formula & symmetry & system & experiment & functional & remark & result \\
\hline
GeZn$_{2}$ & Fd-3m, No. 227 & - & - & PET-MAD-S 1.6 (machine-learned potential) & - & cell volume per atom 16.3 A^3/atom \\
GeP$_{4}$Si$_{2}$ & P2$_{1}$/m, No. 11 & - & - & MACE-MPA-0 (machine-learned potential) & without LO-TO splitting & highest phonon wavenumber at q = 0 (without LO–TO splitting) 495 1/cm \\
Br$_{4}$Cl$_{2}$Cs$_{2}$Sn & I4/mmm, No. 139 & - & - & MACE-MPA-0 (machine-learned potential) & - & B$_{0}$ 9 GPa \\
ordered Mg$_{0.5}$Zn$_{0.5}$HfO$_{3}$ & R3, No. 146 & (0001) in-plane biaxial strain of -2.4% & - & DFT-r2SCAN & - & ε$_{⊥}$ (normal to the (0001) plane) 1.960 % \\
stishovite (SiO2) & P42/mnm & +3.6% shear strain between [100] and [001] & unstrained SiO2 (P42/mnm): optical gap 8.75 eV (single crystal, 290 K, optical absorption threshold) & HSE06@PBE & - & calculated smallest valence-to-conduction band gap at the same k-point 7.814 eV \\
BaZrO2I2 & P4mm & - & - & PBE+D3(BJ) & - & theoretical density 5.795 g/cm^3; ⟨d$_{NN}$⟩ 2.629 Å; lattice parameter along the a axis 3.888 Å; unit cell dimension c 9.749 Å; mean Ba-site bond distance (CN = 4) 2.664 Å \\
C$_{6}$GeSi$_{5}$ & P31m, No. 157 & - & - & PET-OMat-S (machine-learned potential) & - & cell volume per atom 10.8 A^3/atom \\
FeB2 & Pnma & +2% biaxial strain in the (010) plane & - & DFT-HSE06 & - & calculated band gap 1.11 eV \\
Pt2Si & I4/mmm & at 10 GPa & - & DFT-PBEsol & - & average DOS within approximately ±0.2 eV of the Fermi level 0.253 states/eV per atom; mean Fermi speed 10.25 10⁵ m/s; direction-averaged ω$_{p}$ 7.235 eV; unscreened plasma energy in the basal plane 6.058 eV; c-axis unscreened plasma energy 9.146 eV; direction-averaged resistivity scaling figure of merit (ρ$_{0λ}$) 10.77 10⁻¹⁶ Ω m² \\
Al$_{6}$NbW & P4/mmm, No. 123 & pressure: 16 GPa & - & r²SCAN+SOC & - & cell volume per atom 14.0 A^3/atom \\
Au$_{3}$Co$_{2}$ & R-3m, No. 166 & - & - & EAM (force field) & - & cell volume per atom 14.7 A^3/atom \\
ordered GeZr$_{0.5}$Hf$_{0.5}$O$_{3}$ & P4/mmm, No. 123 & - & - & mBJ & doubtful & directionally averaged hole effective mass (harmonic mean) 1.760 mₑ \\
AsGa$_{2}$InP$_{2}$ & Imm2, No. 44 & uniaxial strain ∥ [100]: +2.4% & - & MACE-MPA-0 (machine-learned potential) & - & cell volume per atom 23.9 A^3/atom \\
rock-salt calcium monoselenide & Fm-3m, No. 225 & - & melting point 1400 °C & DFT-r2SCAN & - & temperature of fusion (T$_{fus}$) 2503 K \\
HfLi$_{8}$O$_{6}$ & R-3, No. 148 & pressure: 9 GPa & - & DFT-PBEsol & - & calculated smallest valence-to-conduction band gap at the same k-point 5.843 eV \\
Al$_{6}$Cu$_{2}$Ru & I4/mmm, No. 139 & - & - & DFT-r2SCAN & - & cell volume per atom 16.1 A^3/atom \\